In2Ni3AgZr2 (P-4m2, #115), -3% uniaxial strain along [001]; HSE06; computed E_gap 0.00 eV
ordered GaTe0.5S0.5 (P-3m1, #164); BEEF-vdW; computed E_gap 0.00 eV
Sr2CaPBi (P4/mmm), at 6 GPa; HSEsol; computed E_gap 0.46 eV
ordered PbAs0.5P0.5 (Amm2, #38); WC; computed E_gap 0.00 eV
C2N4O4S3 (C2/c, #15), at 1.5 GPa; optB88-vdW; computed E_gap 1.75 eV
Bi2OS2 (P4/nmm, #129), at 2 GPa; HSE06+D3; computed E_gap 1.23 eV [experiment: Bi2OS2 (tetragonal layered, CeOBiS2 type, P4/nmm) at ambient pressure: band gap 0.99 eV (powder, diffuse reflectance)]
Al6AsP5 (Cm, #8); LDA; computed E_gap 1.45 eV
PbSnSeTe (Amm2); HSE06; computed E_gap 0.33 eV
TiNiO3 (R32, #155), R32 order with 88% unlike pairs; vdW-DF2 (remark: not the ground state); computed E_gap 0.48 eV
Ga2BAs2Sb (P3m1, #156); r2SCAN; computed E_gap 0.00 eV
MnCu2Cl4 (I-4, #82); GW (G₀W₀@HSE06); computed E_gap 3.67 eV
Y3Lu3Ta2O14 (C2), +3.6% shear strain between [010] and [001]; HSE06@PBE; computed E_gap 5.47 eV
ordered Zn2S0.5Se0.5Po (I-42m, #121), +3% uniaxial strain along [110], other dimensions held; HSE06; computed E_gap 0.79 eV
MnSO4 (Cmcm, #63), -1.2% biaxial strain in the (001) plane; r2SCAN; computed E_gap 2.72 eV
Nb4BaO6 (P4/mmm, #123); HSEsol; computed E_gap 0.00 eV
In2Sn2Te5 (P3m1, #156), P3m1 order with 36% unlike pairs; rev-vdW-DF2; computed E_gap 0.00 eV